First-principles data

Crystal; Symmetry; Theory; V/N [Å^3/atom]; experiment
PtCoNi2Ge2Si2; Pm; DFT-PBEsol; 13; -
Bi2O2Se; I4/mmm; DFT-PBEsol; 18; volume 18.49 Å³/atom (diffraction)
NdNi6Ge6; Cmcm, no. 63; DFT-PBE; 14; -
MoSiC2; P3m1; DFT-PBEsol; 11; -